Calculated properties

Calculations on Pb2CGe (R3m) with PET-MAD-S 1.6 (machine-learned potential) yield a B0 of 54 GPa. Calculations on monoclinic Sn3CdZnSe5 (Cm, No. 8) with PBE yield a calculated density of 5.901 g/cm3, a mean nearest-neighbour (NN) spacing of 2.745 Å, a lattice parameter a of 13.73 Å, a b-axis lattice constant of 4.081 Å, a cell parameter along the c axis of 10.38 Å and a ∠(a, c) of the conventional cell of 116.0 deg. Calculations on orthorhombic Fe2CoNi(110) (Pmmm, No. 47) (3.9 Å thick layer) with LDA yield a surface energy of 2.79 J m-2. Calculations on tetragonal Cs2MnH5F (I4mm, No. 107) with PBE yield a magnetization M of 0.33 μB per atom. Calculations on the (010) surface of Na2CdCl4 (Pbam) (11.8 Å film) with HSE06@PBE yield a theoretical band gap Eg of 5.23 eV. Calculations on monoclinic Ir4Pt2NiPdSi8 (Cm, No. 8) with PET-OMat-S (machine-learned potential) yield an E_form of -0.66 eV/atom. Calculations on neutral V_Pd in orthorhombic PtPdGeSi (Pmn2_1, No. 31) (periodic cell with 32 atoms) with PBE yield a DOS within ~0.4 eV of EF of 0.277 states/eV per atom. With B3LYP, we obtain for Ti substituting for Sb (6-fold site) in Sb2Se3 (Pnma) (12.5% Ti) a theoretical gap between the highest occupied and lowest unoccupied levels of 0.802 eV, a cell spin magnetic moment of 1 μB and a largest local spin magnetic moment μ_spin of 0.911 μB. With PBEsol, we obtain for cubic AlCo3 (Pm-3m, No. 221) a B0 of 210 GPa. Calculations on a sheet of TaSTe (R3m) (4 layers) with rVV10 (remark: doubtful) yield a workfunction of 4.98 eV. Calculations on trigonal Sn3Hf3S6Te4Se2 (P3, No. 143) with PBE+D3(BJ) yield a volume of 25.5 Å^3/atom. Calculations on orthorhombic CoB(001) (Pnma, No. 62) (7.8 Å thick layer) with vdW-DF-cx yield a theoretical band gap Eg of 0.00 eV. When bulk CoB (Pnma) is measured, the band gap is 0 eV (a metal, no gap). Calculations on rhombohedral InBP2(11-20) (R3m, No. 160) (5.5 Å thick layer) with PBE yield a surface energy of 0.07 J m-2. With PBEsol, we obtain for θ-Al2O3(100) (C2/m, No. 12) (11.6 Å thick layer) a VBM depth below vacuum of 6.94 eV. With r2SCAN, we obtain for neutral P_Al (next to 1 As and 3 P) in orthorhombic GaAl5AsP5 (Pmm2, No. 25) (supercell size: 24 atoms, reference: pure elements) (remark: doubtful: it includes the strain energy of another functional's geometry) a formation energy of 3.35 eV. With PBE, we obtain for monoclinic NbTaV2O8 (Pm, No. 6) (remark: doubtful: the cell and its end members may not have kept one structure) an enthalpy of mixing ΔH_mix from the P2/m end members NbV3O8 and NbTa3O8 of -65.73 meV/atom. Calculations on body-centered cubic K(110) (14.8 Å thick layer) with vdW-DF2 yield a DOS within ~0.2 eV of EF of 0.698 states/eV per atom. Calculations on a sheet of BiAlS3 (P3m1) (1 layer) with LDA yield a cleavage energy Ecl of 0.24 J m-2. Calculations on a 2D slab of monoclinic Ge2SeTe (P2_1/m, No. 11) (2 layers thick) with vdW-DF-cx (remark: doubtful: the cells may differ in a second way, such as a distortion that only some of them made, so their differences needn't come from the stated change) yield an electron affinity (EA) of 3.89 eV. With r2SCAN, we obtain for Ga_Ge in tetragonal Ge2SiN4 (I-42d, No. 122) (substitution level 1/8) a theoretical max. energy gap near EF of 2.882 eV and a theoretical gap between the highest occupied and lowest unoccupied levels of 0.000 eV. With PBE, we obtain for trigonal MgHgZnS3(11-20) (P3m1, No. 156) (6.0 Å thick layer) an electron affinity (EA) of 3.60 eV. Calculations on MgO(110) (19.3 Å thick layer) with PBEsol yield an electron affinity (EA) of 2.47 eV. In experiments on MgO (Fm-3m), the electron affinity is 1 eV. With HSE06, we obtain for monoclinic TiSiC2 (Cm, No. 8) a theoretical max. energy gap near EF of 1.215 eV and a theoretical gap between the highest occupied and lowest unoccupied levels of 1.215 eV. With PBEsol, we obtain for the (001) surface of ThRu2B2 (Fddd) (10.0 Å film) a DOS within ~0.2 eV of EF of 0.391 states/eV per atom. With HSE06, we obtain for 2H beta-GaSe a theoretical direct band gap of 1.711 eV. As measured, it has a smallest direct gap of 1.97 eV (powder, diffuse reflectance). Calculations on tetragonal In4AlP4Sb (I-4, No. 82) with PBEsol yield a lattice parameter a of 9.327 Å, a cell parameter along the c axis of 5.908 Å, a calculated density of 4.729 g/cm3, a mean nearest-neighbour (NN) spacing of 2.489 Å and an average distance from P to its 4 nearest neighbors of 2.513 Å. Calculations on TiC (I4/mmm) with PBE yield a theoretical band gap Eg of 0.00 eV. Calculations on a 2D slab of hexagonal InTe (P6_3/mmc, No. 194) (3 layers thick) with PBE+D3(BJ) yield an electron affinity (EA) of 4.20 eV. Calculations on rhombohedral Li2TaNbO6 (R-3, No. 148) with AM05 yield a CBM effective mass of 0.59 m_0. With PBE, we obtain for orthorhombic HfTiN2(010) (Pmmn, No. 59) (8.8 Å thick layer) a surface energy of 1.41 J m-2. With PET-MAD-S 1.6+D3(BJ) (machine-learned potential), we obtain for In5AlAs6 (Cm) an E_form of -0.40 eV/atom. Calculations on rhombohedral Lu3AlO6 (R-3, No. 148) with LDA yield an E_form of -3.82 eV/atom.